Simulation summary

GeLa4P2Se (P2/m) / PET-OMat-S (machine-learned potential) / volume 28.6 Å³ per atom
K5PdAgO2 (P4/mmm) / M06-2X (remark: doubtful) / calculated band gap 2.99 eV
layered LiNbO2, -3% strain applied along the [1-100] axis / HSE06 / volume 9.2 Å³ per atom [measured: unstrained LiNbO2 (P63/mmc): volume 9.66 Å³/atom (diffraction)]
Ag3PS4 (I-42m), ε_biax = -3% in the (001) plane / PET-MAD-S 1.6 (machine-learned potential) / energy relative to the unstrained cell 6.079 meV/atom / mean in-plane stress, positive in tension -1.540 GPa
CdMgTe4Zn2 (P3m1) / r2SCAN+D3(BJ) (remark: doubtful: it includes the strain energy of another functional's geometry) / energy of formation -0.63 eV per atom
CuF8Mn2Sr (Cmmm) / r2SCAN (remark: doubtful) / largest spin moment on one atom 4.539 μB
C6H18Cr2N12 (R-3), at 2 GPa / r2SCAN+rVV10 / volume 9.2 Å³ per atom
Al5As2N2P (R3m) / PBEsol / density of states within about 0.2 eV of the Fermi level 0.086 states/eV per atom
SnSb3 (R-3m) / SevenNet-l3i5 (machine-learned potential) / volume 31.7 Å³ per atom
RbKCl2F12 (R-3), -1% biaxial strain in the (11-20) plane / PBEsol (remark: doubtful) / mean electron mass 3.00 electron masses
Y2Re2CSi2 (C2/m) / r2SCAN / lattice constant a 10.94 Å / lattice constant b 3.999 Å / lattice constant c 6.936 Å / density 8.566 g/cm³ / mean distance to the nearest neighbour 2.280 Å / β of the conventional cell 127.8 °
K2NiF4-type La2NiO4, +4.5% strain applied along the [001] axis / PBEsol (remark: not the ground state) / net moment 0.03 μB per atom
LiMgRbTe2 (I-4m2) / r2SCAN / volume 32.3 Å³ per atom
Co2ZnGa (I4/mmm) / HISS / density of states within about 0.4 eV of the Fermi level 0.189 states/eV per atom / largest spin moment on one atom 1.749 μB
AgMn2 (I4/mmm) / r2SCAN+rVV10 (remark: not the ground state) / density of states within about 0.2 eV of the Fermi level 0.837 states/eV per atom / mean Fermi velocity 3.668 10⁵ m/s / spin polarisation near the Fermi level -61.14 % / largest spin moment on one atom 3.744 μB
Ca2O10P2U (C2/m) / r2SCAN / energy of formation -3.01 eV per atom